DFT results

compound & symmetry & case & observed & theory & remark & result \\
\hline
Zr-alloyed polar Pca2₁ HfO2 with Zr on 50% of cation sites & - & fully relaxed, single Hf16Zr16O64 SQS & - & LDA & - & lattice parameter a 5.198 Å; lattice parameter b 4.997 Å; c-axis lattice constant 5.014 Å \\
polar orthorhombic (Pca21) HfO2 with Sc on 6.25% of the cation sites, compensating vacancies on 1.56% of the O sites and uncompensated vacancies on 1.56% of the O sites & - & stress-free, one quasi-random Hf30Sc2O62 cell & - & r2SCAN+rVV10 & not checked against measurements & lattice parameter a 5.220 Å; lattice parameter b 5.013 Å; c-axis lattice constant 5.048 Å \\
tetragonal tungsten silicide (WSi2) & #139 & C11b structure, at a fixed hydrostatic pressure of 4 GPa & WSi2 (MoSi2 type, I4/mmm) at ambient pressure: a = 3.21 Å & GGA-PBEsol & - & lattice parameter a 3.184 Å; c lattice constant 7.780 Å \\
wurtzite GaN with Mg on 12.5% of the cation sites and compensating vacancies on 4.17% of the N sites & - & stress-free, one quasi-random Ga42Mg6N46 cell & - & r²SCAN & not checked against measurements & lattice parameter a 3.218 Å; c-axis lattice constant 5.216 Å \\
rock salt GaN with Zn on 16.7% of the cation sites and Ta on 8.33% of the cation sites & - & stress-free, one quasi-random Ga36Zn8Ta4N48 cell & - & LDA & not checked against measurements & lattice parameter a 4.229 Å \\
SrGeO3 perovskite & - & stress-free, space group Pm-3m, pseudocubic axes a ≤ b ≤ c & - & r2SCAN+rVV10 & its symmetry isn't settled & lattice parameter a 3.797 Å; b 3.797 Å; c lattice parameter 3.798 Å; V/f.u. 54.76 Å³ \\
YCd3 & Cmcm & axes c < a < b & a = 7.044, b = 10.864, c = 4.837 Å (diffraction, on the paper's own axes) & r²SCAN & - & lattice parameter a 7.047 Å; b 10.935 Å; c lattice constant 4.845 Å \\
beryllium- and titanium-codoped wurtzite AlN, with 25% and 25% of cation sites occupied, respectively & - & fully relaxed, single Al24Be12Ti12N48 SQS & - & r²SCAN & not checked against measurements & lattice parameter a 3.123 Å; c-axis lattice constant 4.805 Å \\